When gallium incorporated on the tungsten sublattice in tungsten diarsenide [C2/m, no. 12] (1 in 12) is calculated with HSE06 (remark: doubtful: it includes the strain energy of another functional's geometry), the substitution energy is 1.7 eV.
When zinc-blende indium antimonide [F$\bar{4}$3m, no. 216] is calculated with HSE06, the calculated band gap is 0.3 eV. Experiment gives it a band gap of 0.16 eV.